TiAuAl in F-43m, on the lattice of HfAuAl
functional: hybrid DFT (HSE06)
theoretical lowest direct bandgap: 1.169 eV

K2HfH6 in P-62m
functional: WC
theoretical lowest direct bandgap: 4.022 eV

CdMg5S4Te2 in P3m1
functional: hybrid DFT (HSE06)
theoretical lowest direct bandgap: 1.979 eV
hole effective mass (harmonic mean over directions): 0.497 mₑ

Sb2S3 in P21/c
functional: HISS
theoretical lowest direct bandgap: 2.608 eV
experiment: Sb2S3 (Pnma): smallest direct gap = 1.72 eV (single crystal, direct, optical absorption)

CaFe2O4-type SrIn2O4
functional: RS-DDH
theoretical lowest direct bandgap: 4.231 eV
experiment: band gap = 3.6 eV (tunnel structure)

SiGeO4 in P1
functional: PBEsol+D3(BJ)
theoretical lowest direct bandgap: 4.485 eV

HfAuAl in F-43m
functional: DFT (PBEsol)
theoretical lowest direct bandgap: 0.676 eV

ZnSnP2 in P-4m2, +0.8% equibiaxial strain in (001)
functional: v2-sregTM
theoretical lowest direct bandgap: 0.787 eV
experiment: unstrained ZnSnP2 (chalcopyrite, I-42d): band gap = 1.66 eV (at Γ)

Rb3Al2GaBi3H3 in R3, +2% axial strain in the [1-100] direction
functional: DFT (PBEsol)
theoretical lowest direct bandgap: 0.194 eV

LaSeCl in F-43m
functional: DD-r²SCANH
theoretical lowest direct bandgap: 4.732 eV

Sr2CaS3 in P-3m1
functional: DFT (r2SCAN)
theoretical lowest direct bandgap: 3.434 eV

CsKSe in P42/mmc, lattice fixed to that of CsRbSe
functional: DFT (r2SCAN)
theoretical lowest direct bandgap: 2.062 eV

CaGaAlSe2S2 in P21, +1.6% biaxial strain in the (010) plane
functional: hybrid DFT (HSE06)
theoretical lowest direct bandgap: 2.419 eV

TiHfSSe3 in P3m1, pressurized to 1.5 GPa
functional: hybrid DFT (HSE06)
remark: doubtful
theoretical lowest direct bandgap: 0.729 eV

Mg3NSb in Pm-3m, -0.8% equibiaxial strain in (001)
functional: hybrid DFT (HSE06)
theoretical lowest direct bandgap: 1.506 eV
experiment: Mg3NSb (Pm-3m): smallest direct gap = 1.3 eV (film, 295 K, optical absorption onset)

MgCu2S2 in R-3m
functional: DFT (PBEsol)
theoretical lowest direct bandgap: 0.735 eV

Cs2Rb2NaAg3S4 in Fmm2, lattice fixed to that of Cs2Rb2K3NaS4
functional: MVS
theoretical lowest direct bandgap: 1.740 eV

Sr5MgS6 in C2/m, +2.4% uniaxial strain along [010]
functional: hybrid DFT (HSE06)
theoretical lowest direct bandgap: 3.958 eV
E_strained − E_unstrained: 3.528 meV atom⁻¹
stress along the uniaxial loading direction (positive for tension): 1.813 GPa

SnSiO4 in I-4, ε_biax = +4.5% in the (001) plane, all other strains zero
functional: DFT (r2SCAN)
theoretical lowest direct bandgap: 4.020 eV

LiKSO4 in I-4
functional: MS-B86bl
theoretical lowest direct bandgap: 6.050 eV

GeSi2 in I-4m2, +2.4% uniaxial strain along [001]
functional: PBE0
theoretical lowest direct bandgap: 2.002 eV

SrO in F-43m, lattice fixed to that of BaO
functional: r²SCANh
theoretical lowest direct bandgap: 3.685 eV
experiment: unstrained SrO (phase not stated): smallest direct gap = 5.79 eV (2 K, at X)

RbB3S5 in P1, lattice fixed to that of KB3S5
functional: DFT (r2SCAN)
theoretical lowest direct bandgap: 2.913 eV

ScInAl2N4 in C2/m
functional: HSE03
theoretical lowest direct bandgap: 3.040 eV